Formula; Space group; Case; Functional; Result; lab value
MnFeO3; P-1; -; r2SCAN+U; "current spin polarization P (maximized over direction) 0.0 %; maximum altermagnetic splitting ΔE_max 0.00 eV; average altermagnetic spin splitting 0.000 eV"; -
K2C2 (potassium carbide); Pnma, no. 62; -; DFT (r2SCAN); cell volume per atom 24 Å³ per atom; K2C2 (C2/m): volume 32.07 Å³/atom (diffraction)
CoPd2Cl6 (cobalt palladium chloride); P-31m, no. 162; -; r2SCAN+U; cell volume per atom 23 Å³ per atom; -
CuAsF6; R-3m; -; DFT (r2SCAN); magnetic moment per atom 0.0 μB per atom; -
PtS2Br6; P-1; -; r2SCAN+rVV10; "density 4.81 g/cm³; ΔE vs. competing phases 50 meV per atom; atomisation energy per atom 2.51 eV atom⁻¹"; -
ScPt2Al2; P-3m1; -; the learned potential PET-MAD, at its own relaxed structure and not DFT's; "MLIP-relaxed volume 17.59 Å³ per atom; formation energy from a machine learning potential at its own optimized geometries -1.112 eV atom⁻¹; machine-learned force field energy above the hull of competing phases at MLFF-optimised geometries 94 meV per atom"; -
V4Ru2N (vanadium ruthenium nitride); Fd-3m, no. 227; -; DFT-PBEsol; magnetic moment per atom 0.0 μB per atom; -
Ti3Co2Ni4Sn3; P-3m1; -; DFT (r2SCAN); E_form -0.4 eV atom⁻¹; -
KNaS; P-43m; -; DFT (r2SCAN); "density 1.85 g/cm³; ΔE vs. competing phases 65 meV per atom; atomisation energy per atom 2.86 eV atom⁻¹"; -
ZrTa2WOs2 intermetallic; P4/mmm, no. 123; -; DFT (r2SCAN); "density 16.82 g/cm³; ΔE vs. competing phases 33 meV per atom; atomisation energy per atom 8.04 eV atom⁻¹; N(EF) 0.25 per eV per atom"; -
GdRhS2 (gadolinium rhodium sulfide); P4/mmm, no. 123; -; DFT-PBE; "maximum local magnetic moment 6.85 μ_B; net magnetization 0.00 T; abs((N_↑ − N_↓)/(N_↑ + N_↓)) at EF 0.0 %; energy gain of the FM state over the most stable alternative spin configuration -1 meV per magnetic atom"; -
PdReCl6 (palladium rhenium chloride); P-31c, no. 163; -; r2SCAN+rVV10; calculated E_gap 1.5 eV; -
MnAlSi (manganese aluminum silicide); P4/nmm, no. 129; double counting: fixed, kelvin: 600; PBEsol+DMFT at 600 K with a fixed double counting, paramagnetic; "DMFT gap in the paramagnetic phase 0.3 eV; maximum single-axis long-lived local moment of the paramagnetic phase from DMFT 0.1 μ_B; largest instantaneous local magnetic moment along one axis from DMFT 1.74 μ_B"; -
PdBr2 (palladium bromide); R-3m, no. 166; -; r2SCAN+rVV10, harmonic; "lowest zone-centre optical mode frequency calculated with r2SCAN (negative if imaginary) 111 cm⁻¹; maximum Γ-point phonon frequency ω_max (r²SCAN, no non-analytic term correction) 176 cm⁻¹; lowest cell-doubling phonon frequency (r2SCAN, negative if imaginary) 22 cm⁻¹; largest-magnitude imaginary frequency in the r2SCAN phonon spectrum (shown as negative, 0 if none) 0 cm⁻¹; phonon cutoff frequency from r2SCAN 183 cm⁻¹; mean phonon wavenumber at the r²SCAN level 123 cm⁻¹"; -
NbVO4; I41md; -; r2SCAN+U; magnetic moment per atom 0.3 μB per atom; -
Lu3O3(BO3); C2/m, no. 12; -; DD-r2SCANH with spin-orbit coupling; lowest direct band-to-band transition energy minus band gap in DD-r2SCANH 0.09 eV; -
Lu3Re5Si; C2/m; -; DFT (r2SCAN); magnetic moment per atom 0.0 μB per atom; -
YCoB4; Cmmm; -; DFT (r2SCAN); "maximum local magnetic moment 0.88 μ_B; net magnetization 0.00 T; abs((N_↑ − N_↓)/(N_↑ + N_↓)) at EF 0.0 %; energy gain of the FM state over the most stable alternative spin configuration -12 meV per magnetic atom"; -
ordered Cs0.2Li0.8Cl; Pmmn, no. 59; -; DFT-PBE; "density 2.43 g/cm³; atomisation energy per atom 3.31 eV atom⁻¹"; -
La2AlCrO6 (lanthanum aluminum chromium oxide); R-3, no. 148; double counting: following, kelvin: 600; PBEsol+DMFT at 600 K; "spectral weight on magnetic ions normalised to the total at the poorer edge of the DMFT energy gap, assigned 0 if there is no gap or a broad band sets it 77 %; average long-lived magnetic moment of the Cr atoms from DMFT 2.9 μ_B"; -
NbVF6 (niobium vanadium fluoride); P-1, no. 2; -; r2SCAN+U; "FM stabilisation energy with both spin configurations on a common structure 3.9 meV per magnetic atom; Δ(E_AFM − EFM) per +1% volumetric strain -0.14 meV per magnetic atom; volume change on going from antiparallel to parallel spin order -0.37 %; local moment size ratio mFM/m_AFM 1.01; unsigned change in the stabilisation energy of parallel over antiparallel spins under +1% volumetric strain 0.14 meV per magnetic atom; magnitude of the volume change needed to make the two magnetic orders degenerate 11.6 %"; -
Rb2ZnMn2S4; P42/nnm; -; DFT (r2SCAN); "density 3.55 g/cm³; ΔE vs. competing phases 37 meV per atom; atomisation energy per atom 3.58 eV atom⁻¹"; -
NH4SiCl3; R3c; -; r2SCAN+D4; "density 1.70 g/cm³; ΔE vs. competing phases 149 meV per atom"; -
Cs2ThO3 (cesium thorium oxide); C2/m, no. 12; -; DFT (r2SCAN); E_form -2.7 eV atom⁻¹; -
TlCa2TaO6 (thallium calcium tantalum oxide); P21/c, no. 14; -; hybrid DFT (HSE06); calculated direct band gap 3.98 eV; -
NiSiTe; P21/c, no. 14; -; DFT (r2SCAN); cell volume per atom 18 Å³ per atom; -
YMgAl intermetallic; R-3m, no. 166; -; DFT (r2SCAN); cell volume per atom 23 Å³ per atom; -
Cs2Te; P-62m; -; DFT (r2SCAN); E_form -1.2 eV atom⁻¹; Cs2Te (Pnma): formation enthalpy -363 kJ/mol (at 298.15 K, by solution calorimetry)
CrVO4; I41md; -; hybrid DFT (HSE06); "maximum local magnetic moment 2.38 μ_B; net magnetization 0.60 T; energy gain of the FM state over the most stable alternative spin configuration 3 meV per magnetic atom"; CrVO4 (Cmcm): ordered moment 2.1 μB (for Cr, 4.2 K)
MnFeCo2As2 (manganese iron cobalt arsenide); P21/m, no. 11; -; DFT-PBE; magnetic moment per atom 0.9 μB per atom; -
TiSbI3Cl4; P-3, no. 147; -; r2SCAN+D4; magnetic moment per atom 0.0 μB per atom; -
IrTeI; P21/m, no. 11; -; hybrid DFT (HSE06); calculated E_gap 1.4 eV; -